At the r2SCAN meta-GGA level, orthorhombic Ba$_2$PdO$_3$ (space group Immm, no. 71) (remark: or more) shows a hole mass in the heaviest direction of 50 mₑ.
According to r2SCAN meta-GGA, kesterite Cu₂ZnGeS₄ has a hole mass in the heaviest direction of 1.01 mₑ, a holes' distance to the next band at their edge of 0.09 eV, an electrons' least distance to the next band, among the states near their edge of 1.12 eV, a holes' least distance to the next band, among the states near their edge of 0.03 eV and a greatest mass of either carrier in any direction of 1.01 mₑ.
At the r2SCAN meta-GGA level, Li2PbO3 (space group C2/c) shows a hole mass in the heaviest direction of 3.44 mₑ, a holes' distance to the next band at their edge of 0.16 eV, an electrons' least distance to the next band, among the states near their edge of 3.59 eV, a holes' least distance to the next band, among the states near their edge of 0.02 eV, a distance from the electrons' edge to the other spin's of 0.00 eV and a distance from the holes' edge to the other spin's of 0.00 eV.
At the r2SCAN meta-GGA level, trigonal SrCd$_2$P$_2$ (space group P$\bar{3}$m1, no. 164) shows a hole mass in the heaviest direction of 0.71 mₑ, a holes' distance to the next band at their edge of 0.00 eV, an electrons' least distance to the next band, among the states near their edge of 0.06 eV, a holes' least distance to the next band, among the states near their edge of 0.00 eV, a distance from the electrons' edge to the other spin's of 0.00 eV and a distance from the holes' edge to the other spin's of 0.00 eV.
According to r2SCAN meta-GGA, orthorhombic Sr$_2$ZrO$_4$ (space group Pbca, no. 61) has a hole mass in the heaviest direction of 12.56 mₑ, a holes' distance to the next band at their edge of 0.03 eV, an electrons' least distance to the next band, among the states near their edge of 0.00 eV, a holes' least distance to the next band, among the states near their edge of 0.00 eV, a distance from the electrons' edge to the other spin's of 0.00 eV and a distance from the holes' edge to the other spin's of 0.00 eV.
According to r2SCAN+rVV10, cubic SbSeBr (space group F$\bar{4}$3m, no. 216) has a hole mass in the heaviest direction of 3.256 mₑ, a holes' distance to the next band at their edge of 0.24 eV and a limited density-of-states mass of the electrons of 0.99 mₑ.
At the r2SCAN meta-GGA level, tetragonal Na$_2$PbSeBr$_2$ (space group I4/mmm, no. 139) (remark: or more) shows a hole mass in the heaviest direction of 50 mₑ.
At the r2SCAN meta-GGA level, K2NiF4-type Ca2GeO4 (space group I4/mmm) shows a hole mass in the heaviest direction of 2.33 mₑ, a holes' distance to the next band at their edge of 0.25 eV, an electrons' least distance to the next band, among the states near their edge of 1.47 eV and a holes' least distance to the next band, among the states near their edge of 0.16 eV.
At the r2SCAN+rVV10 level, SrPdCl6 (space group F-43m) shows a hole mass in the heaviest direction of 1.74 mₑ, a holes' distance to the next band at their edge of 0.00 eV, an electrons' least distance to the next band, among the states near their edge of 1.13 eV, a holes' least distance to the next band, among the states near their edge of 0.00 eV, a greatest mass of either carrier in any direction of 1.74 mₑ and a greater of the two carriers' density-of-states masses of 6.56 mₑ.
At the r2SCAN+rVV10 level, rhombohedral BiCrS$_3$ (space group R3c, no. 161) shows a hole mass in the heaviest direction of 0.87 mₑ, a holes' distance to the next band at their edge of 0.54 eV, an electrons' least distance to the next band, among the states near their edge of 0.00 eV and a holes' least distance to the next band, among the states near their edge of 0.39 eV.
At the r2SCAN+rVV10 level, ZrCuSiAs-type LaZnAsO (space group P4/nmm, no. 129) shows a hole mass in the heaviest direction of 1.93 mₑ, a holes' distance to the next band at their edge of 0.00 eV, an electrons' least distance to the next band, among the states near their edge of 0.70 eV, a holes' least distance to the next band, among the states near their edge of 0.00 eV and a mean mass of the heavier carrier of 0.43 mₑ.
According to r2SCAN+rVV10, monoclinic K$_2$AgIn$_3$Se$_6$ (space group C2/c, no. 15) has a hole mass in the heaviest direction of 12.36 mₑ, a holes' distance to the next band at their edge of 0.00 eV, an electrons' least distance to the next band, among the states near their edge of 0.47 eV, a holes' least distance to the next band, among the states near their edge of 0.00 eV, a distance from the electrons' edge to the other spin's of 0.00 eV and a distance from the holes' edge to the other spin's of 0.00 eV.
At the r2SCAN+rVV10 level, wurtzite MgS (space group P63mc) shows a hole mass in the heaviest direction of 3.27 mₑ, a holes' distance to the next band at their edge of 0.12 eV, an electrons' least distance to the next band, among the states near their edge of 1.20 eV and a holes' least distance to the next band, among the states near their edge of 0.03 eV.
At the a calculation of effective masses (r2SCAN on HSE06's structure, without spin-orbit coupling) level, LiMg2Ta3O10 (space group Amm2) shows a hole mass in the heaviest direction of 5.21 mₑ, a holes' distance to the next band at their edge of 0.55 eV, an electrons' least distance to the next band, among the states near their edge of 0.52 eV and a holes' least distance to the next band, among the states near their edge of 0.09 eV.
According to r2SCAN meta-GGA, cubic Ba$_2$TiSnO$_6$ (space group Fm$\bar{3}$m, no. 225) has a hole mass in the heaviest direction of 1.905 mₑ, a holes' distance to the next band at their edge of 0.00 eV and a complexity factor of the electrons of 4.4.
According to r2SCAN+rVV10, SrSc2Te4 (space group P2/m) has a hole mass in the heaviest direction of 1.53 mₑ, a holes' distance to the next band at their edge of 0.12 eV, an electrons' least distance to the next band, among the states near their edge of 0.75 eV and a holes' least distance to the next band, among the states near their edge of 0.08 eV.
According to r2SCAN+rVV10, cubic K$_2$Sn$_2$O$_3$ has a hole mass in the heaviest direction of 0.25 mₑ, a holes' distance to the next band at their edge of 2.31 eV, an electrons' least distance to the next band, among the states near their edge of 0.00 eV, a holes' least distance to the next band, among the states near their edge of 2.16 eV, a distance from the electrons' edge to the other spin's of 0.00 eV and a distance from the holes' edge to the other spin's of 0.00 eV.
At the r2SCAN+rVV10 level, RbFeS2 (space group Immm) shows a hole mass in the heaviest direction of 8.75 mₑ, a holes' distance to the next band at their edge of 0.33 eV, an electrons' least distance to the next band, among the states near their edge of 0.01 eV and a holes' least distance to the next band, among the states near their edge of 0.19 eV.
According to r2SCAN meta-GGA, orthorhombic NaAg$_3$O$_2$ (space group Ibam, no. 72) has a hole mass in the heaviest direction of 5.07 mₑ and a least vertical distance from the holes' band to the next, near its edge of 0.07 eV.
At the r2SCAN meta-GGA level, monoclinic Ca$_2$InNbO$_6$ (space group P2$_1$/c, no. 14) shows a hole mass in the heaviest direction of 5.34 mₑ, a holes' distance to the next band at their edge of 0.14 eV, an electrons' least distance to the next band, among the states near their edge of 0.00 eV, a holes' least distance to the next band, among the states near their edge of 0.00 eV, a distance from the electrons' edge to the other spin's of 0.00 eV and a distance from the holes' edge to the other spin's of 0.00 eV.
At the r2SCAN meta-GGA level, orthorhombic InCl (space group Cmcm, no. 63) shows a hole mass in the heaviest direction of 1.74 mₑ, a holes' distance to the next band at their edge of 1.80 eV, an electrons' least distance to the next band, among the states near their edge of 1.14 eV, a holes' least distance to the next band, among the states near their edge of 1.64 eV and a limited density-of-states mass of the electrons in r2SCAN of 0.50 mₑ.
According to r2SCAN+rVV10, 3R-ZrCl$_2$ (space group R3m, no. 160) (remark: or more) has a hole mass in the heaviest direction of 50 mₑ.
According to r2SCAN meta-GGA, monoclinic PdZr$_2$S$_4$ (space group Cm, no. 8) has a hole mass in the heaviest direction of 1.25 mₑ, a holes' distance to the next band at their edge of 0.30 eV, an electrons' least distance to the next band, among the states near their edge of 0.32 eV, a holes' least distance to the next band, among the states near their edge of 0.05 eV, a mean mass of the heavier carrier in r2SCAN of 0.84 mₑ and a contrast between the electrons' and the holes' directions in r2SCAN of 2.4.
According to r2SCAN meta-GGA, Cs2AgSnCl5 (space group Ima2) has a hole mass in the heaviest direction of 0.85 mₑ, a holes' distance to the next band at their edge of 0.22 eV, an electrons' least distance to the next band, among the states near their edge of 0.11 eV, a holes' least distance to the next band, among the states near their edge of 0.12 eV, a distance from the electrons' edge to the other spin's of 0.00 eV and a distance from the holes' edge to the other spin's of 0.00 eV.
At the r2SCAN+D4 level, rhombohedral Bi$_2$TeS$_2$ (space group R3m, no. 160) shows a hole mass in the heaviest direction of 1.24 mₑ, a holes' distance to the next band at their edge of 0.46 eV and a complexity factor of the holes of 3.4.
At the r2SCAN meta-GGA level, LaFeN2 (space group P3121) shows a hole mass in the heaviest direction of 4.78 mₑ, a holes' distance to the next band at their edge of 0.04 eV, an electrons' least distance to the next band, among the states near their edge of 0.00 eV, a holes' least distance to the next band, among the states near their edge of 0.00 eV, a distance from the electrons' edge to the other spin's of 0.00 eV and a distance from the holes' edge to the other spin's of 0.00 eV.
At the DFT (PBE) level, orthorhombic InS (space group Pnnm, no. 58) shows a hole mass in the heaviest direction of 1.44 mₑ, a density-of-states mass of the holes of 1.34 mₑ, a holes' distance to the next band at their edge of 0.82 eV, a holes' least distance to the next band, among the states near their edge of 0.44 eV and a mean mass of the heavier carrier of 0.75 mₑ.
According to r2SCAN meta-GGA, α-SnSe has a hole mass in the heaviest direction of 0.70 mₑ, a holes' distance to the next band at their edge of 0.41 eV, an electrons' least distance to the next band, among the states near their edge of 0.59 eV, a holes' least distance to the next band, among the states near their edge of 0.04 eV and a mean hole mass within the layers in r2SCAN of 0.22 mₑ. When SnSe (Pnma) is measured, the hole mass is 0.2 m_e (orthorhombic Pnma (layered, black-phosphorus-like), Shubnikov-de Haas oscillations).
According to r2SCAN+rVV10, rhombohedral AgInP$_2$Se$_6$ (space group R3, no. 146) (remark: or more) has a hole mass in the heaviest direction of 50 mₑ.
At the r2SCAN+rVV10 level, Rb2SeCl6 (space group Fm-3m) shows a hole mass in the heaviest direction of 2.27 mₑ, a holes' distance to the next band at their edge of 0.75 eV, an electrons' least distance to the next band, among the states near their edge of 1.00 eV, a holes' least distance to the next band, among the states near their edge of 0.33 eV, a distance from the electrons' edge to the other spin's of 0.00 eV and a distance from the holes' edge to the other spin's of 0.00 eV.
At the r2SCAN meta-GGA level, tetragonal Ga$_4$GeS$_4$ (space group I$\bar{4}$, no. 82) shows a hole mass in the heaviest direction of 1.42 mₑ, a density-of-states mass of the holes of 5.34 mₑ, a holes' distance to the next band at their edge of 0.31 eV and a holes' least distance to the next band, among the states near their edge of 0.00 eV.
According to r2SCAN meta-GGA, trigonal PbGeTeO$_6$ (space group P312, no. 149) has a hole mass in the heaviest direction of 0.97 mₑ, a holes' distance to the next band at their edge of 1.48 eV, an electrons' least distance to the next band, among the states near their edge of 2.69 eV, a holes' least distance to the next band, among the states near their edge of 1.33 eV, a distance from the electrons' edge to the other spin's of 0.00 eV and a distance from the holes' edge to the other spin's of 0.00 eV.